DFT results

At the r2SCAN+rVV10 level, In₅GaSe₃S₃ (space group #156) (remark: doubtful: it includes the strain energy of another functional's geometry) shows a formation enthalpy of -0.68 eV/atom. In the lab, TlCuSe (P4/nmm) shows a formation enthalpy of -81.37 kJ/mol (298 K, EMF of cells with a Cu+ solid electrolyte). At the r2SCAN+rVV10 level, TlCuSe (space group #129) shows a formation enthalpy of -0.29 eV/atom. According to r2SCAN+D3(BJ), MgCd₂ZnO₄ (space group #8) has a formation enthalpy of -1.69 eV/atom. According to rMS-RPBEl, Rh₇In₃ (space group #12) (remark: doubtful: it includes the strain energy of another functional's geometry) has a formation enthalpy of -0.16 eV/atom. At the DFT-PBEsol level, MgLaRu (space group #189) shows a formation enthalpy of -0.12 eV/atom. At the DFT (LDA) level, Ta4GaTe2Se2S4 (space group Imm2) shows a formation enthalpy of -0.89 eV/atom. According to r2SCAN+rVV10, Zr₃Co (space group #63) has a formation enthalpy of -0.15 eV/atom. At the DFT-PBEsol level, Ti₆N₂O (space group #162) shows a formation enthalpy of -1.59 eV/atom. At the DFT (LDA) level, CaCu2GeSe4 (space group I-42m) (remark: doubtful: it includes the strain energy of another functional's geometry) shows a formation enthalpy of -0.58 eV/atom. At the MACE-MPA-0 (machine-learned potential) level, ordered Zr₀.₅Hf₀.₅O₂ (space group #88) shows a formation enthalpy of -3.59 eV/atom. According to SevenNet-l3i5 (machine-learned potential), Pd₃ZnIn₂ (space group #123) (remark: doubtful: it relaxed to a cell whose proportions differ from the given one's by over 8%) has a formation enthalpy of -0.52 eV/atom. According to DFT-r2SCAN, Ti₃Si (space group #223) has a formation enthalpy of -0.45 eV/atom.